Simulation summary

KBaBi in Pnma / HSE06 / calculated bandgap 0.9 eV
Na3AuF4 in P-3m1 / HSE06 / calculated bandgap 3.3 eV
Ti2N2S in P-3m1 / r2SCAN / calculated bandgap 0.0 eV
Tl3YBr6 in P2_1/c / HSE06 / calculated bandgap 4.1 eV
Cu2SnS3 in Imm2 / HSE06 / calculated bandgap 0.5 eV
Sb2TeSe2 in R3m / HSE06+D3 / calculated bandgap 0.7 eV
Ca2MnO3 in C2/m / r2SCAN+U / calculated bandgap 3.5 eV
La2Cu2Al in P4/mbm / r2SCAN / calculated bandgap 0.0 eV
LiYS2 in P4/mmm / HSE06 / calculated bandgap 1.2 eV
VMo2C2 in Pnma / r2SCAN / calculated bandgap 0.0 eV
KF in Fm-3m / an optimally tuned hybrid / calculated bandgap 11.6 eV; vs experiment: band gap 11.0 eV (NaCl structure, approximate value)
K3TaS4 in I-43m / HSE06 / calculated bandgap 3.5 eV
Sr2SiS4 in P21/m / r2SCANh / calculated bandgap 4.0 eV; vs experiment: band gap 4.35 eV (monoclinic P21/m, powder, diffuse reflectance)
L21 MgNi2Sn / r2SCAN / calculated bandgap 0.0 eV
Tl6SnI10 in R3 / HSE06 / calculated bandgap 2.0 eV
HgZnS2 in I-42d / HSE06 / calculated bandgap 1.6 eV
spinel Er2MgSe4 / GW (G0W0 from r2SCAN) (remark: 4f levels left out) / calculated bandgap 3.1 eV
YMgCo2 in Pmma / r2SCAN / calculated bandgap 0.0 eV
Y3AlO6 in Cmc21 / HSE06 / calculated bandgap 6.1 eV
Cs3Lu2Cl9 in P-3m1 / HSE06 / calculated bandgap 6.2 eV
RbPdAuCl4 in P2_1/c / r2SCAN / calculated bandgap 0.8 eV
LiLu2NbO6 in Pmn2_1 / r2SCAN / calculated bandgap 3.9 eV
BaMg2N2 in P-3m1 / r2SCANh / calculated bandgap 1.9 eV
NaAg2AlF6 in Fm-3m / PBE / calculated bandgap 2.2 eV